Simulation summary

hexagonal Ge6 Ir6 U1 [P6/mmm]
functional: SevenNet-l3i5 (machine-learned potential)
remark: not the ground state
mean atomic volume: 16.5 Å³/atom

1T-platinum ditelluride
functional: PET-OMat-S (machine-learned potential)
mean atomic volume: 26.1 Å³/atom
experiment: volume = 24.43 Å³/atom (diffraction)

orthorhombic Ag1 Co1 Cu1 Ni1 [Pmm2]
functional: GGA-PBEsol
mean atomic volume: 12.3 Å³/atom

monoclinic Hf2 N4 Ti1 Zr1 [C2/m], -3% (100) biaxial strain
functional: PET-MAD-S 1.6 (machine-learned potential)
mean atomic volume: 10.9 Å³/atom

tetragonal Ge2 Ir2 Y1 [P4/nmm]
functional: PET-OMat-S (machine-learned potential)
mean atomic volume: 18.1 Å³/atom

orthorhombic Cu6 Mn1 Ni5 [Immm], at a pressure of 6 GPa
functional: MACE-MPA-0 (machine-learned potential)
mean atomic volume: 11.3 Å³/atom

monoclinic calcium metavanadate (CaV2O6) [C2/m], -2.4% (001) biaxial strain
functional: SevenNet-0 (machine-learned potential)
remark: doubtful: it relaxed to a cell whose proportions differ from the given one's by over 8%
mean atomic volume: 15.7 Å³/atom

orthorhombic lead orthosilicate (Pb2SiO4) [Pnma], at a pressure of 5 GPa
functional: GGA-PBEsol
mean atomic volume: 13.8 Å³/atom
experiment: Pb2SiO4 (C2) at ambient pressure: volume = 16.01 Å³/atom (diffraction)